Task: estimate the GFN1-xTB (tight binding) result for hexagonal diamond Si (under biaxial strain of +1.5% in the (10-10) plane).
Answer: atomic volume 22.5 Å3/atom
Experiment gives unstrained Si (Fd-3m) a volume of 20.02 Å³/atom (298 K, diffraction).

Q: What does r2SCAN give for Ta2MoIr in Fm-3m?
A: The atomic volume is 16.3 Å3/atom.

Q: What does r²SCAN+rVV10+SOC give for PbSnSSe in P2/m (+1.6% biaxial strain in the (010) plane)?
A: The atomic volume is 26.9 Å3/atom.

Q: What does PBEsol give for CeSnO4 in P4/nmm (2 + 2 superlattice)?
A: The atomic volume is 12.1 Å3/atom.

Task: estimate the r²SCAN+D3(BJ) result for Zn2Al2O5 in Ima2.
Answer: atomic volume 9.7 Å3/atom

Q: What does r2SCAN give for Mg2PtAg in P4/mmm?
A: The atomic volume is 16.8 Å3/atom.

Q: What does PET-MAD-S 1.6 (machine-learned potential) give for Ga2Al4N3P3 in Cm?
A: The atomic volume is 15.0 Å3/atom.

Q: What does optB86b-vdW give for Ge5SSeTe3 in Cm (under biaxial strain of +2% in the (001) plane)?
A: The atomic volume is 25.8 Å3/atom.

Q: What does PET-MAD-S 1.6 (machine-learned potential) give for LaMgPd2Zn in I-4m2?
A: The atomic volume is 20.1 Å3/atom.

Q: What does rMS-RPBEl give for BaPdSbO6 in P312?
A: The atomic volume is 16.1 Å3/atom.

Q: What does HSE06 give for Ir2CuPtAl4 in C222?
A: The atomic volume is 13.7 Å3/atom.

Q: What does vdW-DF2 give for ordered Hg0.25Cd0.75Te in Amm2?
A: The atomic volume is 39.8 Å3/atom.

Task: estimate the LDA result for TiCo2Ge in Fm-3m (-1% biaxial strain in the (110) plane) (remark: doubtful).
Answer: atomic volume 11.5 Å3/atom

Task: estimate the PBEsol+D3 result for Cu2SnS3 in Cmc21.
Answer: atomic volume 19.2 Å3/atom
Experimentally, Cu2SnS3 (Cc) has a volume of 20.11 Å³/atom (diffraction).

Q: What does r2SCAN give for ordered Sn0.5Ge0.5 in Pmma (at 4 GPa)?
A: The atomic volume is 27.0 Å3/atom.

Task: estimate the LDA result for IrRh2 in P-3m1.
Answer: atomic volume 13.5 Å3/atom